r2SCAN run on GaS, 2D sheet finished: computed minimum direct band gap = 3.171 eV
RPBE run on rocksalt GaP finished: E_form = 0.0 eV per atom [measured: GaP (sphalerite, F-43m): formation enthalpy -24.4 kcal/mol, or -0.529 eV/atom (298 K, dissociation pressure)]
rev-vdW-DF2 run on Ca2Bi2Se5 (P-3m1, trigonal) finished: theoretical density = 5.931 g/cm3, average nearest-neighbor distance ⟨dNN⟩ = 2.912 Å, lattice parameter a = 4.177 Å, c-axis length = 16.54 Å, mean bond length between the Ca site and its 6 nearest neighbours = 2.948 Å
r2SCAN run on Al4As3Sb (R3m), at 4 GPa finished: me* = 0.31 m_0
PBE run on CuInB2C2 (P-3m1, trigonal), at 3 GPa finished: computed band gap Eg = 0.0 eV
GW (G₀W₀@PBE) run on BaTiO3 (Amm2, orthorhombic) finished: computed minimum direct band gap = 4.087 eV [measured: BaTiO3 (tetragonal, P4mm): smallest direct gap 3.05 eV (single crystal, 298 K, from k^2 extrapolation, optical absorption edge)]
LAK run on InGaAlAs3 (P3m1) finished: E_form = -0.5 eV per atom
PET-MAD-S 1.6 (machine-learned potential) run on ScF3 (Pm-3m) finished: bulk modulus B0 = 95 GPa [measured: bulk modulus 61 GPa (290 K, neutron powder diffraction)]
HSE06@PBE run on Janus SnSSe (P3m1, trigonal) finished: computed band gap Eg = 1.3 eV [measured: SnSSe (alloy, P-3m1): band gap 1.59 eV (nanostructure, diffuse reflectance)]
PBE run on PtSe2, 2D sheet, isotropic in-plane strain of +2% (remark: without LO-TO splitting) finished: highest Γ-point phonon frequency = 220 cm⁻¹
LDA run on Ga2SeTe2 (R-3m) finished: DOS near EF (about ±0.2 eV) = 0.430 states/eV per atom
PET-OMAD-S (machine-learned potential) run on MoO3, sheet, +1.5% biaxial strain in its plane finished: total energy per atom referenced to zero strain = 3.729 meV per atom, mean in-plane 2D stress (positive = tensile) = 2.130 N/m
PET-MAD-S 1.6 (machine-learned potential) run on Al2WMo (C2/m) finished: V/N = 15 Å3/atom
PBE run on Ba2CaHf3O9 (Amm2, orthorhombic) (remark: doubtful) finished: E_form = -3.3 eV per atom
PBEsol run on Ge2TiO6 (I4/mmm), on the lattice of Hf2TiO6 finished: average nearest-neighbor distance ⟨dNN⟩ = 2.141 Å, mean bond length between the Ge site and its 8 nearest neighbours = 2.142 Å
PBE run on Mg2CdZn3O6 (P3m1) (remark: doubtful) finished: mean high-frequency relative permittivity = 4.861